CsErZnSe3 (Cmcm): theory against experiment

### Volume
| source | value | notes |
|---|---|---|
| r²SCAN+rVV10 | 29.09 Å³/atom | calculated |
| r²SCAN+D3 | 29.2 Å³/atom | calculated |
| vdW-DF-cx | 28.81 Å³/atom | calculated |
| PBE0 | 30.35 Å³/atom | calculated |
| MS2 | 29.66 Å³/atom | calculated |
| GGA-PBE | 30.81 Å³/atom | calculated |
| B3LYP | 32.16 Å³/atom | calculated |
| revPBE+D3 | 28.93 Å³/atom | calculated |
| HSE06 hybrid DFT | 30.41 Å³/atom | calculated |
| DFT-LDA | 27.35 Å³/atom | calculated |
| vdW-DF3-opt2 | 28.98 Å³/atom | calculated |
| r2SCAN meta-GGA | 30.04 Å³/atom | calculated |
| GGA-PBEsol | 28.72 Å³/atom | calculated |
| PBE+D3 | 29.02 Å³/atom | calculated |
| experiment | 29.45 Å³/atom | 153 K, diffraction |

### Density
| source | value | notes |
|---|---|---|
| r²SCAN+rVV10 | 5.73 g/cm³ | calculated |
| r2SCAN meta-GGA | 5.55 g/cm³ | calculated |
| HSEsol | 5.76 g/cm³ | calculated |
| experiment | 5.66 g/cm³ | orthorhombic, 153 K, calculated from lattice parameters |

### Band gap
| source | value | notes |
|---|---|---|
| r²SCAN+U, with Er³⁺ and U = 5 eV, on the r²SCAN+rVV10 structure | 2.49 eV | calculated |
| experiment | 2.56 eV | optical gap, for the face normal to the 10.9 Å axis, at an unstated temperature, by optical absorption, on a single crystal |